tetragonal Fe2InTi (P4/mmm, tetragonal), spins parallel / TM / calculated energy gap: 0.00 eV
trigonal CMo3N2Ti3 (P31m, trigonal) / PET-OMat-S (machine-learned potential) (remark: without LO-TO splitting) / highest-frequency Γ mode without LO–TO splitting: 652 cm⁻¹
cubic AmO2 (Fm-3m, cubic), +1.5% biaxial strain in the (001) plane / DFT-HSE06 / atomic volume: 13.1 Å^3/atom; vs experiment: unstrained AmO2 (Fm-3m): volume 12.95 Å³/atom (diffraction)
trigonal SSe9Sn3Zr2 (P3m1, trigonal) / r2SCAN+rVV10 / lattice parameter along the a axis: 3.798 Å / c: 30.92 Å / ρ: 5.509 g/cm^3 / mean nearest-neighbor separation: 2.690 Å
monoclinic GeSi5 (P2/c, monoclinic), +1% biaxial strain in the (001) plane / DFT-HSE06 / me*: 0.27 m_0
AlCoF6 (R-3) / PBEsol+DMFT / calculated energy gap: 4.08 eV
rhombohedral CoOSc2 (R-3m, rhombohedral), -2% uniaxial strain along [0001] / HSEsol / calculated energy gap: 0.00 eV
monoclinic Cu2O8Ti3 (C2/m, monoclinic) / DFT-PBEsol / largest local spin magnetic moment μ_spin: 0.561 Bohr magnetons
trigonal AlAsBaO8P (P3m1, trigonal), +3.6% shear strain between [1-100] and [0001] / DFT-PBEsol / N(E) within ~0.4 eV of EF: 0.525 states/eV per atom / E_strain: 1.526 meV per atom / tangential stress: 0.997 GPa
MgTaIr2 (Fm-3m) / DFT (LDA) / formation energy: -0.51 eV/atom
Sc6GaSi (P-6m2) / DFT-r2SCAN / N(E) within ~0.2 eV of EF: 1.507 states/eV per atom
tetragonal GePbTe6 (P4/mmm, tetragonal), +0.8% biaxial strain in the (110) plane / DFT-r2SCAN / (110) out-of-plane strain: -1.087 %
orthorhombic GePdS (Pca2_1, orthorhombic), +1.5% biaxial strain in the (010) plane, other dimensions held / DFT-HSE06 / calculated energy gap: 0.41 eV
tetragonal ordered ZnS0.5Te0.5 (I-42d, tetragonal) / DFT-r2SCAN / me*: 0.14 m_0
triclinic C10H12P2O4 (P-1, triclinic) / HSE06+D3 / ρ: 1.417 g/cm^3 / mean nearest-neighbor separation: 1.213 Å / lattice parameter along the a axis: 5.577 Å / lattice parameter b: 6.328 Å / c: 8.985 Å / mean bond length between the P site and its 2 nearest neighbours: 1.409 Å
trigonal AgScSe2 (P3m1, trigonal) / PET-OMAD-S+D3(BJ) (machine-learned potential) / formation energy: -1.03 eV/atom
cubic LiRhSbY (F-43m, cubic) / r2SCAN+rVV10 / calculated energy gap: 0.90 eV
triclinic C10H8Cl2F2N2Pt (P-1, triclinic), at 1.5 GPa / HSE06+D3(BJ) / atomic volume: 10.6 Å^3/atom; vs experiment: C10H8Cl2F2N2Pt (P-1) at ambient pressure: volume 11.95 Å³/atom (150 K, diffraction)
IrGe4 (P3121), -1.5% biaxial strain in the (0001) plane / PET-OMat-S (machine-learned potential) / E_strain: 5.698 meV per atom / average in-plane normal stress (+ tensile, − compressive): -3.477 GPa
monoclinic PbS3SeSn2Zn (Cm, monoclinic) / DFT-PBEsol / formation energy: -0.45 eV/atom
CoPt3GeSi3 (Pm), -0.8% biaxial strain in the (010) plane / WC / N(E) within ~0.2 eV of EF: 0.289 states/eV per atom
hexagonal Fe2Mo (P6_3/mmc, hexagonal) / DFT-PBEsol (remark: doubtful) / net spin moment: 0.41 μB/atom
orthorhombic B2GaNP4Sc2 (Imm2, orthorhombic), on the lattice of GaAl2B2P4N / DFT-PBEsol / calculated energy gap: 0.00 eV
orthorhombic Ga2GeMgN4 (Pmm2, orthorhombic) / DFT-PBEsol / calculated energy gap: 0.93 eV
tetragonal GdO4V (I4_1/amd, tetragonal), +0.5% uniaxial strain along [110] / DFT-PBEsol / lattice parameter along the a axis: 7.194 Å / c: 6.298 Å / ρ: 5.547 g/cm^3 / mean nearest-neighbor separation: 1.814 Å / distance from oxygen to the closest atom in its first coordination shell: 1.711 Å / largest O–ligand distance in the first coordination shell: 1.711 Å; vs experiment: unstrained GdO4V (I41/amd): a = 7.21, c = 6.346 Å (298 K, powder XRD); unstrained GdO4V (zircon, I41/amd): density 5.48 g/cm³ (single crystal)
monoclinic As6MoNb3 (Cm, monoclinic), at 9 GPa / DFT-r2SCAN / calculated energy gap: 0.00 eV
Lu8AsPS4 (Amm2) / MS-B86bl / N(E) within ~0.4 eV of EF: 0.483 states/eV per atom
rhombohedral Co4RhS8V (R3m, rhombohedral) / PET-OMat-S (machine-learned potential) / GH: 40.12 GPa / VRH Young's modulus: 106.1 GPa / elastic modulus C11: 159.2 GPa / elastic modulus C12: 72.55 GPa / elastic modulus C13: 72.14 GPa / elastic modulus C33: 146.5 GPa
hexagonal As2CuNa2Ni (P-6m2, hexagonal) / MACE-MPA-0 (machine-learned potential) / elastic modulus C44: 10.63 GPa / VRH Poisson's ratio: 0.344 / polycrystalline longitudinal sound velocity: 3.892 km/s / S-wave velocity of the polycrystalline material: 1.900 km/s / ΘD (elastic): 230.9 K
ThBi (P63/mmc) / optB86b-vdW / ΘD (elastic): 158.6 K
tetragonal Ag8Zr (I4/mmm, tetragonal) / EAM (force field) / GH: 25.91 GPa / VRH Young's modulus: 71.16 GPa / elastic modulus C11: 140.6 GPa / elastic modulus C12: 50.33 GPa / elastic modulus C13: 87.41 GPa / elastic modulus C33: 109.6 GPa
cubic AuCu4U (F-43m, cubic) / DFT-PBEsol / atomic volume: 14.4 Å^3/atom